First-principles data

- alpha-Sr$_2$CrO$_4$ [I4/mmm]: r2SCAN+U net magnetic moment μ 0.00 μB per atom
- orthorhombic HfRh [Pmma]: DFT-r2SCAN average volume per atom 17.2 Å3/atom [experimental value: HfRh (Pm-3m): volume 16.80 Å³/atom (diffraction)]
- orthorhombic MgInAsTe [Pmn2$_1$]: r2SCAN+rVV10 incompressibility 47 GPa
- Zr7Ge2C6 [P63/mmc]: DFT-r2SCAN formation energy -0.89 eV atom⁻¹
- Bi2Ti5Sn17O48 [C2]: r2SCANh calculated bandgap 1.74 eV
- K2Ba2O3 [R-3m]: r2SCAN+rVV10 ρ 4.55 g cm⁻³, decomposition energy (negative if stable) 36 meV/atom, E$_{coh}$ per atom 4.22 eV atom⁻¹
- InRhO3 [Pnma]: DFT-HSE06 calculated minimum vertical gap between the valence and conduction bands 2.19 eV
- tetragonal MoO$_3$ [P4bm]: r2SCAN+U net magnetic moment μ 0.00 μB per atom
- trigonal Pb$_2$Al$_6$SnSi$_6$O$_{24}$ [P$\bar{3}$]: DFT-r2SCAN modulus of rigidity 41 GPa, E 109 GPa
- triclinic NaLa$_{12}$Sn$_2$VO$_{24}$ [P1]: DFT-r2SCAN modulus of rigidity 39 GPa, E 105 GPa
- ZrTiSe4 [P2/m]: DFT-HSE06 calculated minimum vertical gap between the valence and conduction bands 0.65 eV
- monoclinic BaCa$_2$Pb$_4$S$_7$ [C2/m]: r2SCAN+rVV10 ρ 5.71 g cm⁻³, decomposition energy (negative if stable) 22 meV/atom, E$_{coh}$ per atom 4.31 eV atom⁻¹
- monoclinic Li$_2$GeO$_3$ [C2/c]: DFT-PBEsol incompressibility 118 GPa
- monoclinic YRh$_3$O$_6$ [C2/m], (001)-oriented surface: DFT-r2SCAN E$_{surf}$ 1.47 J/m^2
- tetragonal LiAgAl$_2$S$_4$ [I$\bar{4}$]: DFT-r2SCAN incompressibility 58 GPa
- Mg9PdSi10P20 [P1], neutral Mg vacancy: DFT-r2SCAN change in net spin moment caused by a single vacancy 0.00 μB
- monoclinic Zn$_2$GaSbN$_4$ [Pc]: DFT-HSE06 calculated bandgap 2.03 eV
- monoclinic MoPd$_2$ [P2/m]: DFT-r2SCAN average volume per atom 15.0 Å3/atom
- tetragonal Fe$_7$Co$_4$Ga [P4/mmm]: DFT-r2SCAN ρ 8.26 g cm⁻³, decomposition energy (negative if stable) 48 meV/atom, E$_{coh}$ per atom 4.68 eV atom⁻¹, Fermi-level density of states 0.64 per eV per atom
- LiSn4Se8 [R-3m]: DFT-r2SCAN ρ 5.50 g cm⁻³, decomposition energy (negative if stable) 22 meV/atom, E$_{coh}$ per atom 3.21 eV atom⁻¹, Fermi-level density of states 0.19 per eV per atom
- Ca3CdZnAs2S2 [R-3m]: DFT-HSE06 calculated bandgap 1.52 eV
- tetragonal Na$_6$HgTe$_3$ [P4/nmm]: r2SCAN+rVV10 ρ 4.03 g cm⁻³, E$_{coh}$ per atom 2.47 eV atom⁻¹
- monoclinic ThCN [C2/m], neutral vacancy on the nitrogen sublattice (V$_{\mathrm{N}}$): DFT-r2SCAN change in net spin moment caused by a single vacancy 0.00 μB
- rhombohedral AgAuAl$_2$O$_4$ [R$\bar{3}$m]: DFT-r2SCAN ρ 7.93 g cm⁻³, decomposition energy (negative if stable) 11 meV/atom, E$_{coh}$ per atom 5.24 eV atom⁻¹
- Fe2Ga(AsO4)3 [C2], ion: H, by: interstitial, directions: 3: a learned potential (on structures that it relaxed and DFT didn't) 3D migration barrier of interstitial H (machine-learning potential) 0.40 eV
- half-Heusler YPdSb [F-43m]: DFT-HSE06 calculated bandgap 0.43 eV
- Re₂GaAlSi₂ [P4mm]: DFT-r2SCAN incompressibility 223 GPa
- hexagonal LaCo$_2$Al$_9$ [P6/mmm], (21$\bar{3}$0)-oriented surface, non-spin-polarized: DFT-r2SCAN E$_{surf}$ 1.50 J/m^2
- monoclinic Bi$_2$W$_3$O$_{12}$ [C2/c]: DFT-HSE06 average volume per atom 14.7 Å3/atom
- orthorhombic H$_2$Si$_2$O$_3$ [Ccc2]: DFT-HSE06 calculated minimum vertical gap between the valence and conduction bands 8.52 eV
- monoclinic Cs$_2$TlYI$_6$ [P2$_1$/c]: r2SCAN+rVV10 average volume per atom 47.0 Å3/atom
- triclinic Mg$_6$MoTe$_{35}$O$_{78}$ [P1]: DFT-r2SCAN formation energy -1.29 eV atom⁻¹